Calculated properties

compound & space group & case & functional & remark & result & experiment \\
\hline
orthorhombic TaW$_3$ & Immm & - & DFT-r2SCAN & - & spin polarization of the current (negative for minority spin) 0.00 %; smallest unscreened plasma frequency for any polarisation direction 6.33 eV; largest principal value of the plasma frequency tensor 6.55 eV; resistivity–MFP product 11.2 10⁻¹⁶ Ω m²; product of bulk resistivity and mean free path along the most favourable axis 10.7 10⁻¹⁶ Ω m²; resistivity–mean free path product along the least favorable axis 11.8 10⁻¹⁶ Ω m² & - \\
CsGe2Br5 & P1 & (101) surface & r²SCAN+rVV10 & - & specific surface energy 0.2 J m-2 & - \\
(40$\bar{4}$1) rhombohedral Ba$_6$O$_{21}$SbTlZr$_6$ surface & R$\bar{3}$ & - & DFT-r2SCAN & - & specific surface energy 1.3 J m-2 & - \\
(221) cubic AgZr$_3$ surface & Pm$\bar{3}$m & - & r²SCAN+rVV10 & - & E$_{vac}$ − E$_F$ 3.7 eV & - \\
Na4PoO5 & P-1 & - & DFT-r2SCAN & - & calculated energy gap 1.6 eV & - \\
monoclinic Bi$_4$La$_2$O$_9$ & C2 & - & r²SCANh & - & high-frequency relative permittivity 5.18; lowest zone-centre optical mode frequency 60 cm-1; maximum zone-center phonon frequency with LO-TO splitting 618 cm-1 & - \\
cubic O$_4$PbSr$_3$ & Pm$\bar{3}$m & - & HSE06 with spin-orbit coupling where it matters, at 300 K & - & HSE06 hole DOS mass 0.14 m0 & - \\
trigonal Mo$_2$Tc & P$\bar{3}$m1 & - & DFT-r2SCAN & - & r2SCAN electron-phonon resistivity at room temperature in the lowest-resistivity direction 25.45 μΩ-cm; r2SCAN electrical resistivity anisotropy ratio (max/min) 1.18; electrical resistivity due to phonon scattering at 77 K, calculated with Ziman's formula and the r2SCAN functional 4.54 μΩ-cm; temperature coefficient of the phonon-limited resistivity at room temperature in r2SCAN 0.359 % per K; electron transport lifetime τ$_{tr}$ at room temperature (Drude model, r2SCAN) 2.9 fs; unscreened plasma frequency ω$_p$ from the r²SCAN functional 7.72 eV & - \\
monoclinic NOS$_2$Y$_3$ & C2/m & - & DFT-r2SCAN & - & κ$_{ph}$,a (300 K, r2SCAN BTE) 6.59 W/m-K; b-axis lattice thermal conductivity at room temperature from the Boltzmann transport equation with r2SCAN 11.07 W/m-K; κ$_L$,c(300 K) from DFT (r2SCAN) + phonon BTE 5.22 W/m-K; cutoff MFP giving half of the total lattice thermal conductivity at room temperature by the BTE with the r2SCAN meta-GGA 54.8 nm; directionally averaged lattice thermal conductivity κ$_l$ at room temperature for a monoisotopic composition (Peierls–Boltzmann equation, r2SCAN) 7.65 W/m-K; 4-phonon to total scattering rate ratio for heat-carrying modes (phonon BTE, r2SCAN, 300 K) 6.8 % & - \\
orthorhombic CoSSb & Pbca & temperature: 300 & DFT-r2SCAN & - & r2SCAN-BTE phonon thermal conductivity at room temperature, maximised over all directions 17.57 W/m-K; directionally averaged lattice thermal conductivity κ$_l$ at room temperature for a monoisotopic composition (Peierls–Boltzmann equation, r2SCAN) 15.62 W/m-K; 4-phonon to total scattering rate ratio for heat-carrying modes (phonon BTE, r2SCAN, 300 K) 2.0 %; cutoff MFP giving half of the total lattice thermal conductivity at room temperature by the BTE with the r2SCAN meta-GGA 111.8 nm; κ$_{ph}$,a (300 K, r2SCAN BTE) 15.89 W/m-K; b-axis lattice thermal conductivity at room temperature from the Boltzmann transport equation with r2SCAN 17.57 W/m-K & thermal conductivity 7.86 W/(m K) (polycrystal, 98% dense, 300 K, laser flash with DSC heat capacity) \\
KLaCd2Te2S2 & P-3m1 & bands: hse06, direction: fastest, kelvin: 300, field: 100, length: 50 & ensemble Monte Carlo (on r²SCAN's valleys corrected by HSE06) & still rising where the simulation ends & peak electron drift velocity 0.82 10⁷ cm/s & - \\
rhombohedral BiLi$_2$S$_3$SbSe & R3m & - & r²SCAN+rVV10 & - & D$_{calc}$ 5.06 g cm⁻³; E$_{hull}$ (compound itself excluded from the hull) 26 meV atom⁻¹; cohesive energy per atom 3.35 eV/atom & - \\